Calculated properties

[r2SCAN+rVV10] Sc₃Mg₂Tc (P3̄m1), (101̄1) slab: vacuum work function = 3.08 eV
[r2SCAN] Sr4Al6O12Se (I-43m): magnetic moment per atom = 0.00 μB per atom
[r2SCAN+D4] Y₂PI₂ (R3̄m): mass per unit volume = 4.97 g/cc, energy above the lowest-energy combination of other phases = -96 meV atom⁻¹, electronic DOS g(EF) = 0.28 per eV per atom
[RPA, on RPBE's structures] Ta₂CAs (P6₃/mmc), (0001) slab: RPA adsorption energy of CO = -1.73 eV
[r2SCAN+U] double perovskite barium nickel tungstate: mass per unit volume = 7.70 g/cc, energy above the lowest-energy combination of other phases = -31 meV atom⁻¹
[r2SCAN+rVV10] K₃BiCl₆ (P4₂/m): formation energy from the elements = -1.90 eV/atom
[r2SCAN] Sr₂PdAl₂ (C2/c): mass per unit volume = 4.12 g/cc, energy above the lowest-energy combination of other phases = 36 meV atom⁻¹, energy of cohesion = 3.47 eV/atom, electronic DOS g(EF) = 0.48 per eV per atom
[r2SCAN] columbite iron(II) niobate (remark: the magnetic order is undecided): magnetic moment per atom = 0.44 μB per atom
[r2SCAN] Cu₂Au₂Zn₇ (C2/m), V(Zn)⁰ defect: net magnetic moment of the vacancy supercell relative to the pristine supercell = 0.00 Bohr magnetons
[r2SCAN] Pb (Fm-3m): volume per atom = 31.2 Å³ per atom [measured: volume 30.33 Å³/atom (diffraction)]
[r2SCAN] Hf₂SiC (P6₃/mmc), (213̄0) slab: surface energy σ = 2.14 J/m^2
[DD-r2SCANH with spin-orbit coupling] K₂ZnSe₂ (Ibam): bandgap difference (lowest direct − fundamental, DD-r2SCANH) = 0.00 eV